| compound | space group | case | experiment | functional | remark | result |
|---|---|---|---|---|---|---|
| TiZn2 | Fd-3m | input symmetry: R32, No. 155 | - | DFT-PBE | doubtful: it includes the strain energy of another functional's geometry | formation energy -0.18 eV/atom |
| Sr2PbSnO6 | C2/m | biaxial ε∥ = +1.5%, (001) plane | - | CHGNet 0.3.0+D3(BJ) (machine-learned potential) | - | volume 14.6 Å³/atom |
| LaFeO3 | Pm-3m | at 20 GPa | LaFeO3 (Pnma) at ambient pressure: ordered moment 4.6 μB (for Fe) | DFT-PBEsol | - | density of states within about 0.2 eV of the Fermi level 0.484 states/eV per atom; spin polarisation near the Fermi level -66.85 %; largest spin moment on one atom 2.139 μB |
| Mo2GaC MAX phase | - | biaxial ε∥ = +2.4%, (0001) plane | unstrained Mo2GaC (P63/mmc): a = 3.01, c = 13.18 Å (powder), density 8.79 g/cm³ (theoretical density from lattice parameters) | DFT (r2SCAN) | - | lattice constant a 3.134 Å; lattice constant c 12.72 Å; density 8.402 g/cm³; mean distance to the nearest neighbour 2.282 Å; shortest distance from Mo to its first shell of neighbours 2.129 Å; longest distance from Mo to its first shell of neighbours 2.129 Å |
| MnZn3 | P-6m2 | - | - | revTPSS | not the ground state | calculated band gap 0.00 eV |
| Mg6Zn2Te7Se | Imm2 | -2.25% biaxial strain in the (001) plane, other dimensions held | - | DFT (LDA) | - | mean electron effective mass 0.29 m_e |
| InSbSe2Te | R3m | +1% biaxial strain in the (0001) plane | - | HSE06@PBE | doubtful: the step to a band edge, which was taken from another method's bands, may not hold here | calculated band gap 0.26 eV |
| CoTa2 | Fm-3m | keeping the CoCu2 lattice | - | SevenNet-0 (machine-learned potential) | without LO-TO splitting | highest zone-center phonon frequency 206 cm-1 |
| LiCo3O6 | C2/m | under biaxial strain of +2% in the (001) plane, other dimensions fixed | - | PET-OMat-S (machine-learned potential) | - | energy relative to the unstrained cell 8.318 meV/atom; mean in-plane stress, positive in tension 6.458 GPa |
| ordered Zr0.25Ti0.75O2 | Immm | biaxial ε∥ = +2%, (001) plane | - | DFT (r2SCAN) | - | lattice constant a 6.206 Å; lattice constant b 6.700 Å; lattice constant c 6.591 Å; density 4.397 g/cm³; mean distance to the nearest neighbour 1.987 Å; shortest distance from Zr to its first shell of neighbours 2.069 Å |
| B3AlN2P2 | P3m1 | - | - | DFT-PBE | doubtful: it includes the strain energy of another functional's geometry | formation energy -0.47 eV/atom |
| NaNiTiF6 | P321 | - | - | PBE+U | - | volume 12.3 Å³/atom |
| niobium monophosphide | I41md | - | highest zone-centre phonon 391 cm⁻¹ (single crystal, Raman at room temperature) | optB88-vdW | without LO-TO splitting | highest zone-center phonon frequency 382 cm-1 |
| In2TeSe | - | sheet, +1% biaxial strain in its plane | - | HSE06@PBE | doubtful | ionization energy 5.86 eV |
| bismuth iron oxide | Pm-3m | - | - | revPBE | - | formation energy -0.99 eV/atom |
| ordered Ge0.125Si0.875C | R3m | biaxial ε∥ = +1.6%, (0001) plane | - | hybrid DFT (HSE06) | - | calculated band gap 2.32 eV |